DFT results

Within r²SCAN, Ca1 Pb1 Se2 (space group P4/mmm, tetragonal) (remark: without LO-TO splitting) is found to have a highest zone-center phonon of 160 cm⁻¹.
Al1 In3 S6 (space group Cm, monoclinic) (external pressure of 2 GPa) was studied in r2SCAN+D3(BJ), where its lowest optical phonon at the zone centre (negative if imaginary) equals -28.48 cm⁻¹.
Ba1 O3 Sr2 (space group Immm, orthorhombic) was studied in HLE17, where its electron effective mass equals 0.59 electron masses.
D019 WCo3 (space group P6_3/mmc, hexagonal) (-3% [0001] uniaxial strain, lateral dimensions fixed) was studied in HSE, where its density of states within about 0.2 eV of the Fermi level equals 0.251 states/eV per atom, its spin polarisation near the Fermi level equals -7.55 % and its largest spin moment on one atom equals 1.111 μB.
Within N12, Ge1 Si2 Ti2 V1 (space group Cmmm, orthorhombic) is found to have a formation energy of -0.64 eV per atom.
Within PET-MAD-S 1.6 (machine-learned potential), Nb2 S3 Se1 (space group Cm, monoclinic) (remark: doubtful: it includes the strain energy of another functional's geometry) is found to have a formation energy of -1.17 eV per atom.
Within WC, Ga1 In1 N2 (space group P3m1, trigonal) (external pressure of 1.5 GPa) is found to have a calculated band gap of 0.31 eV. Experimentally, In0.5Ga0.5N (alloy, wurtzite, P63mc) has a band gap of 1.75 eV (film, 295 K, optical absorption).
Mg2 Pd3 Sb1 (space group C2/m, monoclinic) was studied in r²SCAN, where its density of states within about 0.4 eV of the Fermi level equals 0.328 states/eV per atom.
Within HSE, Cd3 Mg2 Se5 (space group I-4m2, tetragonal) (ε_biax = +0.5% in the (001) plane) is found to have a calculated band gap of 2.24 eV.
Within r²SCAN, Al2 In1 P2 Sb1 (space group I-4m2, tetragonal) is found to have a volume of 25.0 Å³ per atom.
Within PET-MAD-S 1.6 (machine-learned potential), Ra1 Te3 (space group P-42_1m, tetragonal) (remark: doubtful: it relaxed to a cell whose proportions differ from the given one's by over 8%) is found to have a bulk modulus of 26 GPa.
Within PET-OMat-S (machine-learned potential), Cd5 Se1 Te4 (space group R3m, rhombohedral) is found to have a shear modulus (Hill average) of 13.53 GPa, a Young's modulus (Hill average) of 36.08 GPa, an elastic constant C11 of 57.80 GPa, an elastic constant C12 of 26.87 GPa, an elastic constant C13 of 23.21 GPa and an elastic constant C33 of 62.19 GPa.